Computed values

Formula, Space group, Theory, Calculated band gap Eg [eV], measured
rhombohedral perovskite LaAlO3, -, HSE06 hybrid DFT, 5.32, "band gap = 5.6 eV (single crystal, optical measurement)"
In3VO6, Ia-3, HSE06 hybrid DFT, 2.18, -
monoclinic bismuth molybdenum oxide Bi10Mo3O24, C2, DD-r2SCANH with spin-orbit coupling, 4.21, -
CdGeP2 chalcopyrite, -, DD-RSH-CAM with spin-orbit coupling, 1.76, band gap = 1.8 eV (0 K)
hexagonal magnesium zirconium nitride MgZrN2, P6_3/mmc, HSE06 hybrid DFT, 1.09, -
orthorhombic K2RuONBr5, Pnma, G0W0 with spin-orbit coupling, 3.63, -
monoclinic GeSi2O6, C2/c, HSE06 hybrid DFT, 6.63, -
trigonal calcium gallium sulfide Ca2Ga2S5, P-3m1, DD-RSH-CAM with spin-orbit coupling, 2.36, -
orthorhombic zirconium gallium carbide Zr3GaC, Cmcm, GGA-PBEsol, 0.00, -
orthorhombic GaAsO4, C222_1, HSE06 hybrid DFT, 5.40, -
orthorhombic strontium rhodium silicide SrRhSi2, Cmcm, r2SCAN meta-GGA, 0.00, -
GdMn3V4O12, Im-3, HSE06 hybrid DFT, 1.85, -
monoclinic barium indium nitride Ba3InN, C2/m, HSE06 hybrid DFT, 0.00, -
tetragonal Co-Rh-Ga compound Co11RhGa24, I4/mmm, r2SCAN meta-GGA, 0.00, -
Bi3InSe6, R3m, HSE06 hybrid DFT, 0.97, "Bi1.5In0.5Se3 (alloy, R-3m): band gap = 0.6 eV (film, optical)"
triclinic BaGa2SiS6, P1, HSE06 hybrid DFT, 3.90, "BaGa2SiS6 (alloy, R3): band gap = 3.75 eV"